Calculated properties

DFT (r2SCAN) gives uranium beryllide (UBe₁₃) (Fm-3c) an atomic volume of 9.6 Å^3/atom. In the lab, it shows a volume of 9.67 Å³/atom (diffraction).

DFT (r2SCAN) gives Zr₂Ag₃Au₂ (Cmmm) a width of the energy range where the principal components of Re ε differ in sign of 0.00 eV and an interband ε_2 averaged over 800–2500 nm of 45.